Computed values

The (110) face of V2Mo in I4/mmm (slab thickness = 10.6 Å) was studied in mBEEF, where its work function equals 4.7 eV.
The (110) face of PtCuAl in F-43m (slab thickness = 4.1 Å) was studied in HSE06, where its work function equals 4.5 eV.
The (10-10) face of Fe6Ge2P in P-62m (slab thickness = 21.8 Å) was studied in PBEsol, where its work function equals 4.7 eV.
Within r2SCAN+SOC, the (110) surface of TiTaWAl in F-43m (9.0 Å film) is found to have a work function of 4.7 eV.
Experimentally, FeSi2 (Cmce) has a work function of 4.7 eV (film, ultraviolet photoelectron spectroscopy). The (110) surface of FeSi2 in Fm-3m (9.4 Å film) was studied in WC, where its work function equals 4.8 eV.
The (110) face of Ni2GaSi in P4/mmm (slab thickness = 5.9 Å) was studied in HSE06, where its work function equals 4.9 eV.
The (010) surface of RuNi5Al6 in Cmmm (12.3 Å film) was studied in LDA, where its work function equals 4.8 eV.
Within LDA, the (110) surface of MoPAs in C2/m (11.8 Å film) is found to have a work function of 5.0 eV.
Within HSE06, the (100) surface of BaZnIn3 in I4mm (4.7 Å film) is found to have a work function of 3.6 eV.
Within MS-PBEl, the (11-20) face of Y2TeS in R3m (slab thickness = 9.9 Å) is found to have a work function of 3.1 eV.
A (110)-oriented film of NiAl5 (approximately 8 Å thick, with Co on the outermost Al sites) was studied in MS-B86bl (remark: doubtful), where its work function equals 4.1 eV.
Within r2SCAN+rVV10+SOC, a sheet of Sn2Te3 in R-3m (1 layer) (remark: doubtful) is found to have a work function of 4.9 eV.